DFT (PBEsol) predicts that a slab model of the (100) surface of Ce-Pd-Cd compound Ce₂Pd₂Cd (around 12 angstroms thick, outermost cerium swapped out for lanthanum) has a D(E) averaged from about 0.2 eV below to about 0.2 eV above E_F of 2.207 states/eV per atom, an electron spin polarization in an energy window around E_F of 43.85 % and a largest local spin magnetic moment μ_spin of 0.411 μB.

DFT (PBEsol) gives the barium neodymium cobalt oxide BaNd₂CoO₅ (No. 71) a D(E) averaged from about 0.2 eV below to about 0.2 eV above E_F of 1.061 states/eV per atom, an electron spin polarization in an energy window around E_F of 73.29 % and a largest local spin magnetic moment μ_spin of 2.794 μB. In experiments on it, the ordered moment is 3.08 μB (for Co, 1.5 K, neutron powder diffraction).

vdW-DF-cx predicts that the (11-20) surface of AlB2-type BaGa₂ (No. 191) (4.4 Å slab) (remark: doubtful) has a D(E) averaged from about 0.2 eV below to about 0.2 eV above E_F of 0.473 states/eV per atom.

r2SCAN meta-GGA predicts that the Rh-Pd-Ga compound Rh₄PdGa₅ (No. 123) has a D(E) averaged from about 0.2 eV below to about 0.2 eV above E_F of 0.319 states/eV per atom.

HISS gives the (11-20) surface of Ta3Cu2Al3 (P3m1) (8.7 Å film) a D(E) averaged from about 0.2 eV below to about 0.2 eV above E_F of 0.398 states/eV per atom.

HSE06 hybrid DFT gives the (10-10) surface of Mg-Pd-Ga compound Mg₂PdGa₃ (No. 194) (13.6 Å slab) a D(E) averaged from about 0.2 eV below to about 0.2 eV above E_F of 0.223 states/eV per atom.

DFT (PBEsol) gives the (010) surface of Sc5ZrN6 (C2/m) (14.3 Å film) a D(E) averaged from about 0.2 eV below to about 0.2 eV above E_F of 0.150 states/eV per atom.

r²SCAN+rVV10 predicts that the (11-20) surface of Ba-Pd-Ni-Zn compound BaPdNiZn (No. 160) (6.5 Å slab) has a D(E) averaged from about 0.2 eV below to about 0.2 eV above E_F of 0.607 states/eV per atom.

DFT (PBEsol) predicts that a slab model of the (0001) surface of titanium digermanide (around 11 angstroms thick, outermost titanium swapped out for hafnium) has a D(E) averaged from about 0.2 eV below to about 0.2 eV above E_F of 0.477 states/eV per atom.

HSE06 hybrid DFT predicts that the (100) surface of La-Bi compound LaBi₃ (No. 139) (4.7 Å slab) has a D(E) averaged from about 0.2 eV below to about 0.2 eV above E_F of 0.523 states/eV per atom.

DFT (PBEsol) gives the (001) surface of Mg2YGa4 (C2/c) (11.5 Å film) a D(E) averaged from about 0.2 eV below to about 0.2 eV above E_F of 0.517 states/eV per atom.

HSE12s predicts that the (110) surface of Zr-Ru-Ni compound Zr₅Ru₄Ni (No. 123) (4.5 Å slab) (remark: doubtful) has a D(E) averaged from about 0.2 eV below to about 0.2 eV above E_F of 0.535 states/eV per atom.

WC gives orthorhombic platinum silicide (No. 62) a D(E) averaged from about 0.2 eV below to about 0.2 eV above E_F of 0.228 states/eV per atom.

r2SCAN meta-GGA predicts that the (010) surface of Sr-Au-In compound Sr₂AuIn₃ (No. 8) (9.7 Å slab) has a D(E) averaged from about 0.2 eV below to about 0.2 eV above E_F of 0.535 states/eV per atom.

DFT (PBEsol) predicts that the (110) surface of Au-Ag-Cu compound AuAgCu₂ (No. 47) (6.6 Å slab) has a D(E) averaged from about 0.2 eV below to about 0.2 eV above E_F of 0.314 states/eV per atom.

DFT (PBEsol) predicts that the (001) surface of Y2Sb (Pnma) (14.4 Å film) has a D(E) averaged from about 0.2 eV below to about 0.2 eV above E_F of 1.317 states/eV per atom.

r2SCAN meta-GGA predicts that the lanthanum ruthenium boride LaRu₂B₂ (No. 70) has a D(E) averaged from about 0.2 eV below to about 0.2 eV above E_F of 0.402 states/eV per atom.

DFT (PBEsol) predicts that the (11-20) surface of HfNbCN (P3m1) (7.8 Å film) has a D(E) averaged from about 0.2 eV below to about 0.2 eV above E_F of 0.573 states/eV per atom.

r²SCAN+D3(BJ)-ATM predicts that ZrNbSn (I4/mmm) has a D(E) averaged from about 0.2 eV below to about 0.2 eV above E_F of 0.518 states/eV per atom.

HSE06 hybrid DFT predicts that the (10-10) surface of MgIr2Sn2 (P-3m1) (11.6 Å film) has a D(E) averaged from about 0.2 eV below to about 0.2 eV above E_F of 0.364 states/eV per atom.

PBEsol+D3(BJ) predicts that a slab model of the (100) surface of Mg-Ag-In compound Mg₂Ag₂In (approximately 8 Å thick, indexed in the unit cell of the ordered structure) has a D(E) averaged from about 0.2 eV below to about 0.2 eV above E_F of 0.395 states/eV per atom.

DFT-LDA predicts that the (101) surface of Au-Ag-In compound AuAgIn₄ (No. 123) (3.8 Å slab) has a D(E) averaged from about 0.2 eV below to about 0.2 eV above E_F of 0.413 states/eV per atom.

WC gives the (001) surface of Pt-Pd compound Pt₂Pd₅ (No. 12) (6.1 Å slab) a D(E) averaged from about 0.2 eV below to about 0.2 eV above E_F of 1.860 states/eV per atom.

r2SCAN meta-GGA predicts that the (110) surface of Y-Sc-Ag compound Y₃ScAg₂ (No. 123) (7.5 Å slab) has a D(E) averaged from about 0.2 eV below to about 0.2 eV above E_F of 1.206 states/eV per atom.

HISS predicts that the (001) surface of Rh-In-Sn compound Rh₄InSn₆ (No. 121) (9.7 Å slab) (remark: doubtful) has a D(E) averaged from about 0.2 eV below to about 0.2 eV above E_F of 0.375 states/eV per atom.

BEEF-vdW predicts that the (100) surface of Ag-Zn-In compound Ag₄ZnIn₂ (No. 12) (5.8 Å slab) (remark: doubtful) has a D(E) averaged from about 0.2 eV below to about 0.2 eV above E_F of 0.451 states/eV per atom.

HSE06 hybrid DFT predicts that a slab model of the (100) surface of Fe-Co-Pt compound FeCo₂Pt (around 7 angstroms thick, outermost iron swapped out for manganese) has a D(E) averaged from about 0.2 eV below to about 0.2 eV above E_F of 0.295 states/eV per atom, an electron spin polarization in an energy window around E_F of -16.89 % and a largest local spin magnetic moment μ_spin of 4.324 μB.

DFT (PBEsol) predicts that a (110) film of Zr2NbIn (about 12 Å thick, with Sn for the outermost In) has a D(E) averaged from about 0.2 eV below to about 0.2 eV above E_F of 1.213 states/eV per atom.

r2SCAN meta-GGA gives the zirconium ruthenium silicide Zr₃Ru₂Si₄ (No. 12) a D(E) averaged from about 0.2 eV below to about 0.2 eV above E_F of 0.446 states/eV per atom.

PBEsol+SOC gives the (0001) surface of Au-Cu compound Au₂Cu₃ (No. 166) (14.3 Å slab) a D(E) averaged from about 0.2 eV below to about 0.2 eV above E_F of 0.335 states/eV per atom.

DFT-LDA gives a slab model of the (10-11) surface of Mg-Zr compound MgZr₂ (thickness t ≈ 14 Å) a D(E) averaged from about 0.2 eV below to about 0.2 eV above E_F of 0.919 states/eV per atom.

r2SCAN meta-GGA predicts that the (110) surface of hafnium zirconium silicide HfZrSi₂ (No. 123) (13.3 Å slab) (remark: doubtful) has a D(E) averaged from about 0.2 eV below to about 0.2 eV above E_F of 0.280 states/eV per atom.